Calculated properties

VWSiC3 [P3m1] by SCAN -> average volume per atom 11.4 Å³/atom
intermetallic MgSn3 [Pm-3m] by PET-OMat-S (machine-learned potential) -> average volume per atom 26.3 Å³/atom
Ba2Sr4N3H3 [C2/m], ε_biax = +0.5% in the (010) plane by r2SCAN -> average volume per atom 20.8 Å³/atom
orthorhombic perovskite YGaO3 by r2SCAN -> average volume per atom 11.0 Å³/atom
GeSi8C [R3m] by r2SCAN -> average volume per atom 18.4 Å³/atom
magnesium titanium oxide Mg6TiO8 [Fm-3m], uniaxial strain ∥ [001]: +2% by rigid-ion Morse (force field) -> average volume per atom 10.4 Å³/atom
intermetallic Fe3Co3Ni [I4mm], ε_biax = -2.4% in the (110) plane by SevenNet-l3i5 (machine-learned potential) (remark: doubtful: it relaxed to a cell whose proportions differ from the given one's by over 8%) -> average volume per atom 11.2 Å³/atom
indium aluminum phosphide InAl2P3 [C2/m], at a pressure of 0.5 GPa by GFN1-xTB (tight binding) -> average volume per atom 23.6 Å³/atom
baddeleyite-type TiO2 [P2_1/c], uniaxial strain ∥ [010]: +2% by HSE06 -> average volume per atom 9.7 Å³/atom; vs expt.: unstrained TiO2 (P21/c): volume 8.68 Å³/atom (diffraction)
intermetallic VMn2Sn [P4/mmm] by SevenNet-0 (machine-learned potential) -> average volume per atom 14.3 Å³/atom
intermetallic FeRh2In [P4/mmm], parallel spins by MS0 -> average volume per atom 14.8 Å³/atom
beryllium osmium germanide Be4OsGe [F-43m] by optPBE-vdW -> average volume per atom 9.9 Å³/atom